First-principles data

Q: What does DFT-r2SCAN give for K₃AlP₂ (#72) (biaxially strained by +1.6% in the (001) plane) (remark: doubtful)?
A: The mean electronic dielectric constant ε_∞ is 5.278 and the directionally averaged long-wavelength refractive index is 2.297.

Q: What does HISS+SOC give for K₂Li₄LaAcAs₄ (#12) (biaxially strained by -0.5% in the (001) plane)?
A: The calculated band-gap energy is 1.6 eV.

Q: What does non-SCC DFTB (tight binding) give for SiO₂ (#182) (uniaxial [0001] strain of +2.4%)?
A: The volume is 15 Å³ per atom.
Experimentally, unstrained SiO2 (P3121) has a volume of 12.58 Å³/atom (diffraction).

Task: estimate the rVV10 result for ordered TlOCl₀.₅I₀.₅ (#25) ((001) biaxial strain, ε_∥ = +3.6%, ε_⊥ = 0) (remark: without LO-TO splitting).
Answer: top zone-centre optical mode 445 cm-1